Computed values

r2SCAN meta-GGA gives Ca7Ge3N2 (Cmmm) a calculated band gap of 0.00 eV. HSE06 hybrid DFT gives TaK3O4 (No. 42) a calculated band gap of 5.36 eV. HSE06 hybrid DFT gives In2SrSe4 (No. 70) a calculated band gap of 2.55 eV. HSE06 hybrid DFT gives SnZnF4 (No. 2) a calculated band gap of 4.11 eV. r2SCAN meta-GGA predicts that chalcopyrite BeSiAs2 (No. 122) has a calculated band gap of 1.33 eV. HSE06 hybrid DFT predicts that NbSe2Br2 (No. 2) has a calculated band gap of 1.85 eV. HSE06 hybrid DFT gives TaMgLaCaO6 (No. 4) a calculated band gap of 6.02 eV. r2SCAN meta-GGA predicts that Ba2ZnGe2O7 (P-421m) has a calculated band gap of 3.78 eV. HSE06 hybrid DFT gives ScBi2S4Br (No. 11) a calculated band gap of 2.57 eV. G0W0 with spin-orbit coupling predicts that Ga4SnSb2Te (I-42m) has a calculated band gap of 0.42 eV. Experiment gives AlF3 (R-3c) a band gap of 11.0 eV (approximate value). HSE06 hybrid DFT predicts that rhombohedral AlF3 has a calculated band gap of 10.52 eV. DD-RSH-CAM with spin-orbit coupling predicts that Li3SbS4 (No. 31) has a calculated band gap of 4.42 eV. rev-vdW-DF2 gives CuIn2PS2 (I-4m2) a calculated band gap of 0.00 eV. HSE06 hybrid DFT predicts that USrBa2O6 (No. 14) has a calculated band gap of 4.17 eV. HSE06 hybrid DFT predicts that Sr3P4 (No. 43) has a calculated band gap of 1.51 eV. HSE06 hybrid DFT predicts that SnTl4Se3 (No. 140) (remark: without spin-orbit coupling) has a calculated band gap of 0.00 eV. HSE06 hybrid DFT gives CsY(SeO3)2 (Pa-3) a calculated band gap of 5.57 eV. G0W0 with spin-orbit coupling predicts that Ga2Si2O7 (P21/c) has a calculated band gap of 7.06 eV. r2SCAN meta-GGA gives Al2Y5O2 (No. 74) a calculated band gap of 0.00 eV. r2SCAN+D4 gives ZrLi2S3 (No. 12) a calculated band gap of 1.77 eV. HSE06 hybrid DFT predicts that Al4InAgTe8 (No. 5) has a calculated band gap of 1.21 eV. r2SCAN meta-GGA gives Nb2ZrC (No. 65) a calculated band gap of 0.00 eV. HSE06 hybrid DFT predicts that LuAsO4 (I41/amd) has a calculated band gap of 6.03 eV. HSE06 hybrid DFT gives HfSr6O8 (No. 225) a calculated band gap of 5.12 eV. PBE0 gives V2MgO5 (No. 63) a calculated band gap of 4.64 eV. DD-r2SCANH with spin-orbit coupling gives Ba3SbBO3 (No. 194) a calculated band gap of 2.90 eV. HSE06 hybrid DFT predicts that Cu2InSe3 (Cc) has a calculated band gap of 0.00 eV. r2SCAN+rVV10 predicts that RhY (No. 63) has a calculated band gap of 0.00 eV. Experiment gives HfGeTe4 (Cmc21) an optical gap of 0.6 eV (assuming an indirect gap, at room temperature, from a Tauc plot of absorption). r2SCAN+rVV10 gives HfGeTe4 (No. 36) a calculated band gap of 0.49 eV. HSE06 hybrid DFT gives ordered Mg0.2Hg0.8S (No. 119) a calculated band gap of 0.93 eV. HSEsol gives Cs2AgNbS4 (Fddd) a calculated band gap of 3.18 eV. DD-RSH-CAM with spin-orbit coupling gives InCuLa2Se5 (No. 62) a calculated band gap of 1.50 eV.